{"compound": "PbMgO2", "space_group": "P4mm, no. 99", "method": "rev-vdW-DF2", "density ρ [g/cm³]": 6.248, "average nearest-neighbor distance [angstrom]": 2.104, "cell length a [angstrom]": 3.993, "mean Pb-site bond distance (CN = 4) [angstrom]": 2.344}
{"compound": "ordered Ta0.5Nb0.5C", "space_group": "P-6m2, no. 187", "method": "DFT (PBEsol)", "density ρ [g/cm³]": 11.29, "average nearest-neighbor distance [angstrom]": 2.221, "cell length a [angstrom]": 3.087, "c-axis length [angstrom]": 5.310, "mean C-site bond distance (CN = 6) [angstrom]": 2.222}
{"compound": "pyrite-type ruthenium disulphide", "system": "starting from the P1 structure", "method": "r2SCAN+D3(BJ)", "density ρ [g/cm³]": 6.222, "average nearest-neighbor distance [angstrom]": 2.235, "cell length a [angstrom]": 5.608, "shortest interatomic distance involving Ru [angstrom]": 2.350, "experimental value": "density 6.23 g/cm³ (laurite, calculated from X-ray cell), a = 5.59 Å (laurite, natural crystal, X-ray diffraction)"}
{"compound": "FeTiCa2O6", "space_group": "P4/mmm, no. 123", "method": "DFT (PBEsol)", "density ρ [g/cm³]": 4.298, "average nearest-neighbor distance [angstrom]": 2.017, "cell length a [angstrom]": 3.804, "c-axis length [angstrom]": 7.470, "mean Ca-site bond distance (CN = 12) [angstrom]": 2.674}
{"compound": "rock-salt ZrN", "space_group": "Fm-3m", "system": "+1.5% biaxial strain in the (110) plane", "method": "DFT (PBEsol)", "density ρ [g/cm³]": 7.266, "average nearest-neighbor distance [angstrom]": 2.282, "min. N–1NN distance [angstrom]": 2.282, "distance from nitrogen to the furthest atom in its first coordination sphere [angstrom]": 2.310, "strain perpendicular to the (110) plane [%]": -1.017, "experimental value": "unstrained ZrN (Fm-3m): density 7.35 g/cm³ (theoretical full density)"}
{"compound": "InAlGaP3", "space_group": "P3m1, no. 156", "system": "P3m1 ordering, 50% unlike pairs", "method": "DFT (PBEsol)", "density ρ [g/cm³]": 3.852, "average nearest-neighbor distance [angstrom]": 2.389, "cell length a [angstrom]": 7.916, "c-axis length [angstrom]": 9.673}
{"compound": "tungsten dioxide", "space_group": "P63/mmc, no. 194", "method": "rev-vdW-DF2", "density ρ [g/cm³]": 10.28, "average nearest-neighbor distance [angstrom]": 2.051, "cell length a [angstrom]": 2.832, "c-axis length [angstrom]": 10.04, "mean O-site bond distance (CN = 3) [angstrom]": 2.051, "experimental value": "WO2 (monoclinic, P21/c): density 10.8 g/cm³ (298 K)"}
{"compound": "InSc3BN5", "space_group": "R3m, no. 160", "method": "DFT (PBE)", "density ρ [g/cm³]": 5.162, "average nearest-neighbor distance [angstrom]": 2.175, "cell length a [angstrom]": 3.143, "c-axis length [angstrom]": 37.30, "mean B-site bond distance (CN = 6) [angstrom]": 2.046}
{"compound": "ordered SnS1.5Te0.5", "space_group": "P3m1, no. 156", "method": "PBE+D3(BJ)", "density ρ [g/cm³]": 5.405, "average nearest-neighbor distance [angstrom]": 2.721, "cell length a [angstrom]": 3.573, "c-axis length [angstrom]": 12.82, "mean first-shell distance ⟨R⟩ for the Sn site [angstrom]": 2.620}
{"compound": "Ga3PSb2", "space_group": "C2221, no. 20", "method": "DFT (PBE)", "density ρ [g/cm³]": 5.047, "average nearest-neighbor distance [angstrom]": 2.502, "cell length a [angstrom]": 5.983, "b [angstrom]": 17.82, "c-axis length [angstrom]": 5.970}
{"compound": "NbZr2TiSi8", "space_group": "Pmm2, no. 25", "method": "DFT (r2SCAN)", "density ρ [g/cm³]": 4.854, "average nearest-neighbor distance [angstrom]": 2.538, "cell length a [angstrom]": 3.605, "b [angstrom]": 3.628, "c-axis length [angstrom]": 14.33, "mean Zr-site bond distance (CN = 10) [angstrom]": 2.794}
{"compound": "Sn2Au3Ag3", "space_group": "Pm, no. 6", "method": "DFT (PBEsol)", "density ρ [g/cm³]": 13.05, "average nearest-neighbor distance [angstrom]": 2.894, "cell length a [angstrom]": 5.112, "b [angstrom]": 4.847, "c-axis length [angstrom]": 5.914, "conventional unit-cell parameter β [deg]": 90.04}
{"compound": "InAu3O2", "space_group": "R-3m", "method": "DFT (PBEsol)", "density ρ [g/cm³]": 10.86, "average nearest-neighbor distance [angstrom]": 2.100, "cell length a [angstrom]": 6.211, "c-axis length [angstrom]": 10.13, "mean Au-site bond distance (CN = 2) [angstrom]": 2.039}
{"compound": "tricesium hexafluoroaluminate", "space_group": "Fm-3m, no. 225", "method": "DFT (PBE)", "density ρ [g/cm³]": 4.285, "average nearest-neighbor distance [angstrom]": 2.254, "cell length a [angstrom]": 9.422, "mean Al-site bond distance (CN = 6) [angstrom]": 1.848, "experimental value": "a = 9.323 Å (diffraction)"}
{"compound": "Ta5SiC6", "space_group": "P31m", "method": "DFT (r2SCAN)", "density ρ [g/cm³]": 11.03, "average nearest-neighbor distance [angstrom]": 2.030, "cell length a [angstrom]": 6.263, "c-axis length [angstrom]": 4.452, "mean Ta-site bond distance (CN = 4) [angstrom]": 2.153}
{"compound": "ordered Ge0.5Sn0.5V2C2", "space_group": "Imm2, no. 44", "method": "DFT (PBEsol)", "density ρ [g/cm³]": 5.329, "average nearest-neighbor distance [angstrom]": 2.005, "cell length a [angstrom]": 3.232, "b [angstrom]": 3.282, "c-axis length [angstrom]": 26.04, "mean first-shell distance ⟨R⟩ for the V site [angstrom]": 1.936}
{"compound": "Ca4Bi2PN", "space_group": "Amm2", "method": "DFT (r2SCAN)", "density ρ [g/cm³]": 4.878, "average nearest-neighbor distance [angstrom]": 2.730, "cell length a [angstrom]": 5.454, "b [angstrom]": 3.834, "c-axis length [angstrom]": 20.29, "mean first-shell distance ⟨R⟩ for the Ca site [angstrom]": 2.671}
{"compound": "Ti2PtS4Se2", "space_group": "P-3m1", "method": "rev-vdW-DF2", "density ρ [g/cm³]": 5.347, "average nearest-neighbor distance [angstrom]": 2.444, "cell length a [angstrom]": 3.494, "c-axis length [angstrom]": 16.95, "mean Ti-site bond distance (CN = 6) [angstrom]": 2.500}
{"compound": "spinel silicon nitride", "system": "under biaxial strain of +1% in the (001) plane", "method": "DFT (PBEsol)", "density ρ [g/cm³]": 3.968, "average nearest-neighbor distance [angstrom]": 1.809, "min. Si–1NN distance [angstrom]": 1.784, "distance from silicon to the furthest atom in its first coordination sphere [angstrom]": 1.894, "strain perpendicular to the (001) plane [%]": -0.711, "experimental value": "Si3N4 (cubic spinel, Fd-3m): density 3.93 g/cm³ (approximate, high-pressure phase metastable at ambient pressure)"}
{"compound": "zinc aluminate spinel", "system": "under biaxial strain of -1.2% in the (001) plane", "method": "DFT (r2SCAN)", "density ρ [g/cm³]": 4.668, "average nearest-neighbor distance [angstrom]": 1.904, "min. Zn–1NN distance [angstrom]": 1.941, "distance from zinc to the furthest atom in its first coordination sphere [angstrom]": 1.941, "strain perpendicular to the (001) plane [%]": 1.301, "experimental value": "unstrained ZnAl2O4 (gahnite, Fd-3m): density 4.62 g/cm³ (298 K, specific gravity)"}
{"compound": "PbSrAsBr", "space_group": "Pmm2, no. 25", "method": "PBE+D3(BJ)", "density ρ [g/cm³]": 4.418, "average nearest-neighbor distance [angstrom]": 2.875, "cell length a [angstrom]": 4.290, "b [angstrom]": 5.124, "c-axis length [angstrom]": 7.689, "mean Br-site bond distance (CN = 2) [angstrom]": 2.961}
{"compound": "Mg2SnO4", "space_group": "Pbam", "method": "DFT (PBEsol)", "density ρ [g/cm³]": 4.919, "average nearest-neighbor distance [angstrom]": 2.035, "cell length a [angstrom]": 5.168, "b [angstrom]": 9.826, "c-axis length [angstrom]": 3.076, "mean Mg-site bond distance (CN = 6) [angstrom]": 2.143, "experimental value": "Mg2SnO4 (Fd-3m): density 4.74 g/cm³"}
{"compound": "InAgZr2O6", "space_group": "I-42m", "method": "DFT (r2SCAN)", "density ρ [g/cm³]": 6.439, "average nearest-neighbor distance [angstrom]": 2.160, "cell length a [angstrom]": 5.605, "c-axis length [angstrom]": 8.227, "mean Zr-site bond distance (CN = 6) [angstrom]": 2.093}
{"compound": "NaCl-type tin(II) sulfide", "method": "DFT (PBEsol)", "density ρ [g/cm³]": 5.320, "average nearest-neighbor distance [angstrom]": 2.866, "cell length a [angstrom]": 5.731, "mean S-site bond distance (CN = 6) [angstrom]": 2.866, "experimental value": "a = 5.8 Å (NaCl type, 298 K); SnS (orthorhombic, Pnma): density 5.08 g/cm³"}
{"compound": "In6Zn3Nb4Si3", "space_group": "Pmm2, no. 25", "method": "DFT (PBEsol)", "density ρ [g/cm³]": 8.009, "average nearest-neighbor distance [angstrom]": 2.729, "cell length a [angstrom]": 3.858, "b [angstrom]": 7.787, "c-axis length [angstrom]": 9.253, "mean In-site bond distance (CN = 12) [angstrom]": 2.944}
{"compound": "Ni2Pt", "space_group": "I4/mmm, no. 139", "method": "DFT (PBEsol)", "density ρ [g/cm³]": 14.31, "average nearest-neighbor distance [angstrom]": 2.492, "cell length a [angstrom]": 2.643, "c-axis length [angstrom]": 10.38, "mean Pt-site bond distance (CN = 12) [angstrom]": 2.618}
{"compound": "HfZr2NbO8", "space_group": "R-3m", "method": "DFT (PBEsol)", "density ρ [g/cm³]": 7.609, "average nearest-neighbor distance [angstrom]": 2.162, "cell length a [angstrom]": 3.555, "c-axis length [angstrom]": 34.81, "mean Nb-site bond distance (CN = 8) [angstrom]": 2.150}
{"compound": "Li4Mg2PbSn", "space_group": "R-3m", "method": "DFT (PBE)", "density ρ [g/cm³]": 4.346, "average nearest-neighbor distance [angstrom]": 2.896, "cell length a [angstrom]": 4.771, "c-axis length [angstrom]": 23.39, "mean Mg-site bond distance (CN = 14) [angstrom]": 3.116}
{"compound": "MoHfCN", "space_group": "P3m1, no. 156", "method": "DFT (PBE)", "density ρ [g/cm³]": 11.28, "average nearest-neighbor distance [angstrom]": 2.202, "cell length a [angstrom]": 3.027, "c-axis length [angstrom]": 5.573, "mean Mo-site bond distance (CN = 6) [angstrom]": 2.184}
{"compound": "Cs4BiSbCl12", "space_group": "P-3m1", "method": "DFT (PBE)", "density ρ [g/cm³]": 3.117, "average nearest-neighbor distance [angstrom]": 2.777, "cell length a [angstrom]": 7.690, "c-axis length [angstrom]": 13.40, "mean Sb-site bond distance (CN = 6) [angstrom]": 2.417}
{"compound": "L11 CuNi", "method": "DFT (PBEsol)", "density ρ [g/cm³]": 9.421, "average nearest-neighbor distance [angstrom]": 2.474, "cell length a [angstrom]": 2.474, "c-axis length [angstrom]": 12.20, "mean Ni-site bond distance (CN = 12) [angstrom]": 2.479}
{"compound": "VRu2N3", "space_group": "P-6, no. 174", "method": "DFT (PBEsol)", "density ρ [g/cm³]": 8.259, "average nearest-neighbor distance [angstrom]": 1.964, "cell length a [angstrom]": 5.015, "c-axis length [angstrom]": 2.724, "mean first-shell distance ⟨R⟩ for the Ru site [angstrom]": 2.054}